Simulation summary

Within evGW@r2SCAN, lead cadmium selenide (Pb3CdSe4) in #139 is found to have a theoretical E_g (direct) of 0.733 eV and a median optical transition energy of 3.072 eV. CuAsO4 in C2/m was studied in vdW-DF-cx (remark: doubtful: it relaxed to a cell whose proportions differ from the given one's by over 8%), where its mean atomic volume equals 11.0 Å3/atom. silver cobalt tin sulfide (Ag2CoSnS4) in #82 ((001) in-plane biaxial strain of +0.5%) was studied in PBEsol+DMFT, where its largest persistent d-electron local moment in the paramagnet equals 2.777 μB and its maximum equal-time d-shell moment equals 2.832 μB. Within LDA, Cs2SCl4Br2 in #139 is found to have a CBM effective mass of 0.40 mₑ. C8H6N2S6 in #14 was studied in r2SCAN+D3(BJ)-ATM, where its mean atomic volume equals 13.6 Å3/atom. As measured, it has a volume of 13.60 Å³/atom (150 K, diffraction). Within PBEsol, the Fe-Mn-Pd-Ni compound Fe6Mn3PdNi2 in #123 (remark: doubtful) is found to have an average DOS within approximately ±0.4 eV of the Fermi level of 1.101 states/eV per atom, a spin polarization near E_F of -2.80 %, a Hill-averaged shear modulus G_H of 119.5 GPa, a VRH-averaged elastic modulus E of 298.1 GPa, a single-crystal elastic constant C11 of 426.8 GPa and a single-crystal elastic constant C12 of 26.62 GPa. Within r2SCAN, MnFe2SiGe in #6 is found to have a net spin moment of 1.47 μB/atom. Ga4B3Sb7 in #146 was studied in MACE-MPA-0 (machine-learned potential), where its K_0 equals 63 GPa. NbMo3Se6Te2 in #156 was studied in rev-vdW-DF2, where its average DOS within approximately ±0.4 eV of the Fermi level equals 0.310 states/eV per atom. Fe3Al in I4/mmm (spins ferromagnetic) was studied in r2SCAN (remark: doubtful: it includes the strain energy of another functional's geometry), where its formation energy equals -0.11 eV per atom. Measurements on Fe3Al (Fm-3m) find a formation enthalpy of -78 kJ/mol (assessed experimental data). In3Al4P4As3 in #160 (P = 6 GPa) was studied in r2SCAN, where its mean atomic volume equals 22.1 Å3/atom. Within r2SCAN+D3(BJ), VMoS2Se2 in #160 is found to have a mean atomic volume of 18.9 Å3/atom. rubidium vanadium telluride (Rb3VTe4) in #217 (in the unit cell of K3VTe4) was studied in LDA, where its theoretical E_g equals 0.50 eV. Within r2SCAN, the Fe-Ni-Au compound FeNi2Au in #166 (+1.5% biaxial strain in (0001), no Poisson relaxation) is found to have an average nearest-neighbour interatomic distance of 2.510 Å, a minimum first-shell coordination distance d_min of Au of 2.752 Å and a distance from Au to its farthest first-shell neighbor of 2.761 Å. Within MS-PBEl, ordered Zr0.5Ti0.5S2 in #12 (remark: doubtful: it includes the strain energy of another functional's geometry) is found to have a formation energy of -1.41 eV per atom. MgHg2Zn3Te6 in Pmm2 was studied in HSE06, where its a-axis length equals 4.476 Å, its unit-cell parameter b equals 4.480 Å, its c lattice constant equals 19.04 Å, its volumetric mass density equals 6.032 g cm⁻³, its average nearest-neighbour interatomic distance equals 2.721 Å and its minimum first-shell coordination distance d_min of Te equals 2.679 Å. the Ru-Ni-Cu-Al compound RuNiCu5Al in #25 (P = 4 GPa) was studied in r2SCAN, where its mean atomic volume equals 11.7 Å3/atom. Within GFN1-xTB (tight binding), TiMo2TaS8 in P-6m2 (remark: doubtful: it relaxed to a cell whose proportions differ from the given one's by over 8%; without LO-TO splitting) is found to have a maximum zone-center phonon frequency (no LO-TO splitting) of 402 cm⁻¹. Within PET-MAD-S 1.6 (machine-learned potential), ordered InP0.5As0.5 in #123 is found to have a K_0 of 70 GPa. Within PBEsol, In2GaBP4 in #38 is found to have a mean atomic volume of 20.0 Å3/atom. cadmium copper oxide (CdCu3O4) in #223 was studied in PBEsol, where its mean atomic volume equals 10.6 Å3/atom. Within vdW-DF-C09, Y2Ni6AlTl3 in C2/m (+3% biaxial strain in the (100) plane) is found to have an average DOS within approximately ±0.4 eV of the Fermi level of 0.879 states/eV per atom. MgZn4S3Se2 in #44 was studied in WC, where its m_h* (harmonic average over directions) equals 0.376 mₑ. Within r2SCAN+D3(BJ)-ATM, C6H4INO2 in #2 (P = 1.5 GPa) is found to have a mean atomic volume of 11.2 Å3/atom.